First-principles data

When wurtzite AlP (P63mc) is calculated with r2SCAN+D3(BJ)-ATM, the isotropic shear modulus μ (Hill approximation) is 50.05 GPa, the Young's modulus E in the Hill approximation is 127.2 GPa, the elastic modulus C11 is 166.5 GPa, the elastic modulus C12 is 63.76 GPa, the elastic modulus C13 is 45.82 GPa and the elastic modulus C33 is 189.2 GPa. When the (11-20) LuTe surface (P63/mmc, #194) (t_film = 10.0 Å) is calculated with DFT (PBE) (remark: doubtful: it includes the strain energy of another functional's geometry), the surface energy per unit area is 0.7 J/m². When a sheet of 1T-HfS2 (P-3m1) (2 layers) is calculated with HSE06@PBE, the ionization energy is 6.9 eV. When SnGeSSe (R3m, #160) is calculated with PET-OMAD-S (machine-learned potential), the isotropic shear modulus μ (Hill approximation) is 25.29 GPa, the Young's modulus E in the Hill approximation is 64.04 GPa, the elastic modulus C11 is 90.34 GPa, the elastic modulus C12 is 26.41 GPa, the elastic modulus C13 is 33.63 GPa and the elastic modulus C33 is 53.30 GPa. We ran DFT (PBE) on a sheet of YCI and found that its N(E) within ~0.4 eV of E_F is 0.260 states/eV per atom. When a sheet of SnSSe (C2/m) (1 layer) is calculated with HSE06@PBE, the computed band gap is 1.5 eV. Experimentally, SnSSe (alloy, P-3m1) has a band gap of 1.59 eV (nanostructure, diffuse reflectance). When ZnSnSb2 (I-42d, #122) is calculated with DFT (PBEsol), the E_f is 0.0 eV/atom. When the (0 1 0) ZrGeO4 surface (Cmmm, #65) (t_film = 13.4 Å) is calculated with DFT (PBEsol), the surface energy per unit area is 1.1 J/m². When a two-dimensional structure of tetragonal BiOBr (P4/nmm, #129) (1 monolayer) is calculated with rVV10, the cleavage energy E_cl is 0.4 J/m². We ran DFT-LDA on GeSi3O8 (P2/m, #10) and found that its computed max. energy gap near E_F is 3.823 eV and its computed electronic gap between occupied and empty levels is 3.823 eV. We ran DFT-LDA on MgCdO2 (P4/mmm) (remark: doubtful: it includes the strain energy of another functional's geometry) and found that its mixing enthalpy with respect to Fm-3m MgO and Fm-3m CdO is 135.9 meV atom⁻¹. When Ga3PO7 (R3m, #160) is calculated with SevenNet-0 (machine-learned potential), the average volume per atom is 11 Å3/atom. When it is measured, the volume is 10.98 Å³/atom (293 K, diffraction). We ran EAM (force field) on a neutral monovacancy (site 2 of 2) in Mg (R-3m, #166) (vs. pure elements, 27 atoms/cell) and found that its formation energy is 0.9 eV. We ran r2SCAN+D4 on the (1 1 0) zinc-blende MgO surface (t_film = 9.8 Å) (remark: doubtful: it includes the strain energy of another functional's geometry) and found that its surface energy per unit area is 1.6 J/m². Measurements on MgO (Fm-3m) find a mean surface energy of 1 J/m² (298 K). We ran r2SCAN+D3(BJ) on the (11-20) surface of Sn2GeSi (R3m) (4.3 Å film, hydrogen-capped) (remark: doubtful: it includes the strain energy of another functional's geometry) and found that its γ (relative to bulk and molecular H2) is 0.431 J/m². When the (11-20) CuPt-ordered Ga2PAs surface (t_film = 8.0 Å) is calculated with WC+SOC, the ionization energy is 5.2 eV. We ran DFT (PBE) on alpha-LiAlO2 (R-3m) and found that its computed E_g^dir is 6.393 eV. When the (11-20) δ1-MoN surface (t_film = 8.6 Å) is calculated with PW91 (remark: doubtful: it includes the strain energy of another functional's geometry), the surface energy per unit area is 1.9 J/m². When a neutral missing N atom (site 1 of 4) in Ge3N4 (P31c, #159) (28-atom supercell, N-rich conditions) is calculated with DFT-LDA (remark: doubtful: it includes the strain energy of another functional's geometry), the formation energy is 3.2 eV. We ran HSE06 hybrid DFT on the (11-20) Li5Cl3Br2 surface (R-3m, #166) (t_film = 7.2 Å) and found that its ionization energy is 7.3 eV. When the (11-20) alpha-GeTe surface (t_film = 12.7 Å) is calculated with DFT (PBE), the mean nearest-neighbour (NN) spacing is 2.809 Å, the z_max − z_min of the slab's atomic positions is 10.81 Å and the minimum atomic pair distance r_min is 2.788 Å. We ran DFT (PBEsol) on the (1 0 1) AgO surface (P42/mmc, #131) (t_film = 5.6 Å) and found that its N(E) within ~0.2 eV of E_F is 0.449 states/eV per atom. When the (1 0 0) Bi2O2Se surface (I4/mmm, #139) (t_film = 3.9 Å) is calculated with DFT (PBE), the electron affinity χ is 3.8 eV. When Y2InN3 (P4/mmm, #123) is calculated with r2SCAN meta-GGA, the average volume per atom is 14 Å3/atom.